Calculations on Mo3GeSi5 (Cm, #8) with PBEsol yield a volume of 13.6 Å³/atom. With LDA, we obtain for a GeSiN2O(010) slab (Cc, #9) (8.5-Å-thick slab) a calculated band gap of 2.41 eV. With r2SCAN, we obtain for a Nb5CN4(001) slab (I4/m, #87) (8.8-Å-thick slab) a density of states within about 0.2 eV of the Fermi level of 0.475 states/eV per atom. Calculations on Hf substituting for Ta in YTaSi2 (Pmc21) (25% Hf) with PBEsol yield a density of states within about 0.4 eV of the Fermi level of 0.353 states/eV per atom. With PBE, we obtain for substitutional C on the N site in Al3NP2 (C222, #21) (substitution level 1/4) (remark: doubtful: it includes the strain energy of another functional's geometry) a substitution energy of 2.56 eV. In experiments on the (110) surface of Al (Fm-3m), the work function is 4.3 eV (fcc, (110) face, ultraviolet photoemission). With PBE, we obtain for the (110) surface of Al (Fm-3m) (8.5 Å film) a work function of 3.83 eV. Calculations on substitutional Cd on the Ga site in Sc2InGaO6 (R3, #146) (substitution level 1/4) with LDA yield a calculated widest gap near the Fermi level of 2.757 eV and a calculated gap between filled and empty levels of 0.000 eV. Experiment gives SiO2 (phase not stated) a band gap of 9.0 eV (300 K). Calculations on silica (P6322, #182) with HSEsol yield a calculated widest gap near the Fermi level of 7.218 eV and a calculated gap between filled and empty levels of 7.218 eV. Calculations on CuPt-ordered InGaAs2 (R3m) with WC yield a calculated gap between filled and empty levels of 0.000 eV. In the lab, WTe2 (1T') shows a band gap of 0.06 eV (monolayer, film, epitaxial, approximate, spin-orbit gap, STS and ARPES). With GLLB-SC, we obtain for a sheet of 2H-tungsten ditelluride (number of layers: 1) a calculated band gap of 1.52 eV. Calculations on MgCdZn2O4 (Pm, #6) with SevenNet-l3i5 (machine-learned potential) yield a shear modulus (Hill average) of 34.04 GPa, a Young's modulus (Hill average) of 92.86 GPa, a Poisson's ratio (Hill average) of 0.364, a longitudinal speed of sound in a polycrystal of 5.571 km/s, a transverse speed of sound in a polycrystal of 2.577 km/s and an elastic Debye temperature of 363.6 K. With SevenNet-0 (machine-learned potential), we obtain for a potassium nitrate(11-20) slab (R3m, #160) (11.0-Å-thick slab) a surface energy of 0.21 J/m2. With PBEsol0, we obtain for a neutral O vacancy defect (next to 2 Al, 1 Cu and 1 In) in Cu3In2AlO6 (C2/m, #12) (supercell of 36 atoms) a calculated widest gap near the Fermi level of 3.065 eV and a calculated gap between filled and empty levels of 3.065 eV. Calculations on a W2CoB2(100) slab (Immm, #71) (9.5-Å-thick slab) with PBE yield a work function of 4.75 eV. Calculations on a substitutional P dopant in germanium (substitution level 1/32) with optB86b-vdW yield a density of states within about 0.4 eV of the Fermi level of 0.195 states/eV per atom. With PBEsol, we obtain for a CV2(10-10) slab (P-3m1, #164) (12.4-Å-thick slab) a work function of 3.29 eV.